Calculations on RbMoSbO<sub>6</sub> (Ima2) with r²SCAN yield a magnetic moment of 0.00 μB per atom.
With r²SCANh, we obtain for KNbO<sub>2</sub>F<sub>2</sub> (Pbcm) a formation energy per atom of -3.13 eV/atom.
Calculations on Ti3MoC4 (I4/mmm) with r²SCAN yield a magnetic moment of 0.00 μB per atom.
Calculations on lanthanum platinum boride (LaPt<sub>3</sub>B) (P4mm) with r²SCAN yield a calculated electronic band gap of 0.00 eV.
With r²SCAN, we obtain for YScTe<sub>3</sub>Se (P-1) (temperature: 300) a lattice thermal conductivity along the c axis at 300 K (BTE, r2SCAN) of 0.98 W m⁻¹ K⁻¹.
Calculations on the Ra-Pd-Au compound Ra<sub>2</sub>Pd<sub>2</sub>Au (Cmmm) (spin-orbit: if heavy) with Eliashberg theory (on r²SCAN's linear response, with PBEsol's spin-orbit correction) yield a superconducting critical temperature T<sub>c</sub> (isotropic Migdal–Eliashberg, r2SCAN, with any spin–orbit coupling correction) of 0.0 K, a T<sub>c</sub> (anisotropic Eliashberg, r2SCAN, any SOC correction included) of 0.0 K, an electron-phonon mass enhancement parameter λ at the r2SCAN level, after any spin-orbit coupling correction of 0.30, an α²F-weighted log-average phonon energy from r2SCAN, including any correction for SOC of 6.7 meV, a Sommerfeld coefficient γ (r2SCAN, SOC-corrected where applicable) of 6.81 mJ/(mol K²) and a product λ⟨ω²⟩ of EPC constant and mean square phonon frequency of 21 meV².
Calculations on mercury zinc selenide (HgZn<sub>2</sub>Se<sub>3</sub>) (Cc) with r²SCAN yield a formation energy per atom of -0.64 eV/atom.
In the lab, CuO (C2/c) shows a shear modulus of 47 GPa (polycrystal, measured elastic data extrapolated to full density) and a Young's modulus of 125 GPa (polycrystal, measured elastic data extrapolated to full density). Calculations on CuO (P-1) with r²SCAN+U yield a G-modulus of 51 GPa and an E-modulus of 135 GPa.
Calculations on Ni<sub>5</sub>CuGeSi (P4/mmm) (element: Ge) with a learned potential, harmonic, on a structure that the potential relaxed and DFT didn't yield a frequency of the softest zone-centre optic mode with a machine-learning interatomic potential (negative when imaginary) of 143 cm-1, an ω<sub>max</sub>(Γ) (MLIP, no LO-TO splitting) of 315 cm-1, a phonon ω<sub>min</sub> over cell-doubling q (ML potential, < 0 if imaginary) of 75 cm-1, an imaginary soft-mode frequency from an ML potential (most negative value, 0 if none) of 0 cm-1, a highest phonon frequency from a machine-learned interatomic potential of 328 cm-1 and an average vibrational frequency calculated with a machine-learned force field of 205 cm-1.
With HSE06, we obtain for cesium silver tantalum telluride (Cs<sub>2</sub>AgTaTe<sub>4</sub>) (P-1) a calculated minimum direct band gap of 1.92 eV and a calculated band gap including spin-orbit coupling of 1.84 eV.
With r²SCAN+rVV10, we obtain for CsGe<sub>7</sub>P<sub>15</sub> (R3m) a formation energy per atom of -0.11 eV/atom.
With Boltzmann equation in PET-MAD, on a structure that the potential relaxed and DFT didn't, we obtain for lanthanum indium oxide (La<sub>4</sub>In<sub>2</sub>O<sub>9</sub>) (P2<sub>1</sub>/c) (temperature: 300) a fractional contribution of the wave-like channel to κ<sub>ph</sub> at T = 300 K from the BTE using a machine-learning potential (MLP) of 55.11 %, a four-phonon scattering fraction for heat-carrying phonons at 300 K (BTE, MLIP) of 11.6 %, a phonon mean free path at 50% cumulative lattice thermal conductivity at 300 K (BTE, machine-learning potential) of 10.1 nm, a lattice contribution to the a-axis thermal conductivity at 300 K (MLFF + BTE) of 0.95 W m⁻¹ K⁻¹, a lattice thermal conductivity κ<sub>b</sub> at 300 K from BTE calculations with an ML potential of 0.87 W m⁻¹ K⁻¹ and a c-axis lattice thermal conductivity at 300 K from the Boltzmann transport equation with a machine-learned potential of 0.88 W m⁻¹ K⁻¹.
Calculations on SrLaTaVO<sub>6</sub> (Pc) with r²SCAN+U yield a magnetic moment of 0.00 μB per atom.
Calculations on the (011) surface of Sc4SiTe3 (P2/c) with r²SCAN yield a surface energy of 0.70 J/m2.
With r²SCAN, we obtain for Li5Zn2Ni3In5O15 (C2) a formation energy per atom of -1.72 eV/atom.
With r²SCAN, we obtain for vanadium rhodium boride (VRhB<sub>3</sub>) (Cmcm) a density of 7.19 g/cc, an energy above the convex hull of competing phases of 48 meV atom⁻¹, an E<sub>coh</sub> per atom of 6.33 eV/atom and a N(E<sub>F</sub>) of 0.30 per eV per atom.
With r²SCAN+rVV10, we obtain for the (011) surface of LaC2 (Immm) a surface energy of 1.18 J/m2.
Calculations on the (01-12) B<sub>6</sub>TeO<sub>12</sub> surface (R-3) with r²SCAN (remark: perhaps lowered by a distortion) yield a surface energy of 0.74 J/m2.
Calculations on Rb2SnBr2F2 (Pnma) with r²SCAN+rVV10 yield a formation energy per atom of -2.18 eV/atom.
Calculations on Li<sub>3</sub>Cu<sub>3</sub>Mg<sub>15</sub>Ni<sub>16</sub>TaO<sub>38</sub> (R3) with r²SCAN+U yield a bulk modulus of 177 GPa.
With r²SCAN, we obtain for the (21-30) surface of 4H-InN (P63mc) a surface energy of 1.57 J/m2.
Calculations on KHf<sub>2</sub>SbS<sub>6</sub> (P-31m) with r²SCAN+rVV10 yield a formation energy per atom of -1.43 eV/atom.
With r²SCAN, we obtain for HfTi2TaN4 (Cmcm) a density of 10.22 g/cc, an energy above the convex hull of competing phases of 93 meV atom⁻¹, an E<sub>coh</sub> per atom of 7.05 eV/atom and a N(E<sub>F</sub>) of 0.38 per eV per atom.
Calculations on Mg2Cu3Zn (P4332) with r²SCAN yield a magnetic moment of 0.00 μB per atom.